DFT results

## MgV4O10 in P-1, triclinic
r2SCAN+U results
atomic volume: 12.1 Å³ per atom

## CoAl6Si2 in P-62m, hexagonal
r2SCAN results
atomic volume: 15.1 Å³ per atom

## ThRhCd2 in Cmcm, orthorhombic
r2SCAN results
atomic volume: 22.1 Å³ per atom

## Ni14AlSn in P4/mmm, tetragonal
r2SCAN results
atomic volume: 11.2 Å³ per atom

## BaNb7O9 in P4/mmm, tetragonal
r2SCAN results
atomic volume: 12.9 Å³ per atom
lab value: volume = 12.86 Å³/atom (diffraction)

## Ti4Zn2O in Fd-3m, cubic
r2SCAN results
atomic volume: 13.7 Å³ per atom

## Cs2NiCl5 in P4/mmm, tetragonal
r2SCAN results
atomic volume: 32.5 Å³ per atom

## In2V2O7 in Fd-3m, cubic
r2SCAN results
atomic volume: 10.8 Å³ per atom

## AuScS2 in R-3m, rhombohedral
r2SCAN results
atomic volume: 22.8 Å³ per atom

## TiO(SO4) in Pnma, orthorhombic
HSEsol results
atomic volume: 13.4 Å³ per atom
lab value: volume = 12.95 Å³/atom (298 K, diffraction)

## HfCoGe2 in P4/nmm, tetragonal
r2SCAN results
atomic volume: 15.8 Å³ per atom

## Ti2FeRu2Rh3B2 in Pbam
r2SCAN results
atomic volume: 12.5 Å³ per atom

## Bi2CoFeO6 in P4mm
r2SCAN results
atomic volume: 13.1 Å³ per atom

## ScTiAs in P4/nmm, tetragonal
PBEsol results
atomic volume: 17.3 Å³ per atom

## TiV2 in I4/mmm, tetragonal
PBEsol results
atomic volume: 14.2 Å³ per atom

## PrVO4 in I41/a
r2SCAN results
atomic volume: 13.1 Å³ per atom

## ZnAlF5·2H2O in Imma
r2SCAN+D4 results
atomic volume: 9.2 Å³ per atom

## La2MgGeO6 in P21/c, monoclinic
PBEsol results
atomic volume: 11.7 Å³ per atom

## Co3Si in P63/mmc
r2SCAN results
atomic volume: 10.6 Å³ per atom

## Co5Ni7 in Cmmm, orthorhombic
r2SCAN results
atomic volume: 10.6 Å³ per atom

## Zr3In2N in P4132, cubic
r2SCAN results
atomic volume: 18.3 Å³ per atom

## Sr3Sn5O12 in Ia-3d, cubic
r2SCAN results
atomic volume: 15.1 Å³ per atom

## ZnAl2O4 in R-3, rhombohedral
r2SCAN0 results
atomic volume: 11.9 Å³ per atom
lab value: ZnAl2O4 (Fd-3m): volume = 9.46 Å³/atom (diffraction)

## CuRhSnS4 in Imma, orthorhombic
r2SCAN results
atomic volume: 18.7 Å³ per atom

## V2WCr3 in Cmmm, orthorhombic
r2SCAN results
atomic volume: 13.2 Å³ per atom

## PbSe3 in P21/m, monoclinic
r2SCAN+rVV10 results
atomic volume: 29.5 Å³ per atom

## α-La2S3
r2SCAN results
atomic volume: 25.2 Å³ per atom
lab value: volume = 25.78 Å³/atom (diffraction)

## Os2Sn3 in Pbcn, orthorhombic
r2SCAN results
atomic volume: 19.3 Å³ per atom

## PdIn6Sn2 in Amm2, orthorhombic
r2SCAN+rVV10 results
atomic volume: 24.4 Å³ per atom

## Ag2ZnSiTe4 in I-4, tetragonal
HSE06 results
atomic volume: 30.1 Å³ per atom

## eta2-CuAl
r2SCAN results
atomic volume: 13.7 Å³ per atom
lab value: volume = 14.03 Å³/atom (diffraction)

## PoO2 in Fm-3m, cubic
B3LYP results
atomic volume: 13.8 Å³ per atom
lab value: volume = 15.33 Å³/atom (diffraction)